DFT results

Ba2InSbSe5 (Cmc2_1), (001) in-plane biaxial strain of -3%; DFT-LDA; V/N 27.9 Å³/atom [measured: unstrained Ba2InSbSe5 (Cmc21): volume = 29.56 Å³/atom (153 K, diffraction)]
magnesium tin nitride (P3m1); BLYP; V/N 15.0 Å³/atom
HgSTe4 (Pmmn); r2SCAN meta-GGA; V/N 33.1 Å³/atom
Fe3Co3Si2 (R3m), (0001) in-plane biaxial strain of -1%; MACE-MPA-0 (machine-learned potential); V/N 10.9 Å³/atom
SnS2 (Fd-3m), -1% uniaxial strain along [110]; r2SCAN meta-GGA; V/N 23.5 Å³/atom
BeO (F-43m), -1.6% biaxial strain in the (111) plane; WC; V/N 6.7 Å³/atom [measured: unstrained BeO (P63mc): volume = 6.90 Å³/atom (diffraction)]
NaPb (Pm-3m); r2SCAN meta-GGA; V/N 27.2 Å³/atom [measured: NaPb (I41/acd): volume = 31.04 Å³/atom (diffraction)]
SnGe (P63mc); GGA-PBEsol; V/N 28.5 Å³/atom